Simulation summary

Task: estimate the r²SCAN+D3(BJ) result for V2MoSe6 (space group P1, no. 1) (Cm order).
Answer: crystal density 6.122 g cm⁻³ and mean nearest-neighbor separation 2.446 Å

Q: What does DFT-HSE06 give for GaAsO3 (space group R3m, no. 160)?
A: The formation energy per atom is -1.49 eV/atom.

Task: estimate the DFT (LDA) result for VBr3 (space group C2/m) (spins alternating (100) planes) (remark: doubtful: it includes the strain energy of another functional's geometry).
Answer: ΔE with respect to the FM-initialized state 96.46 meV per V atom

Experimentally, LaSb (Fm-3m) has a volume of 34.35 Å³/atom (diffraction).
Q: What does DFT-HSE06 give for rock-salt LaSb?
A: The atomic volume is 34.9 Å³ per atom.

Task: estimate the PBEsol+D3(BJ) result for Li2CdGeS3Se (space group Cm) (remark: doubtful: it includes the strain energy of another functional's geometry).
Answer: formation energy per atom -0.86 eV/atom

Q: What does DFT-r2SCAN give for ScFeAl2 (space group Cmcm, no. 63) (no spin) (remark: doubtful: it includes the strain energy of another functional's geometry)?
A: The ΔE relative to the FM-initialized calculation is 267.1 meV per Fe atom.

Task: estimate the SevenNet-0 (machine-learned potential) result for Y3Ni2MnAl3 (space group P-62m, no. 189).
Answer: wavenumber of the lowest-lying optical phonon at the Brillouin zone centre (negative if imaginary) 88.10 cm^-1

Task: estimate the r²SCAN+D3(BJ) result for C3H9ClSn (space group P2_1/m, no. 11) (remark: doubtful).
Answer: hole effective mass (harmonic mean over directions) 3.147 m_0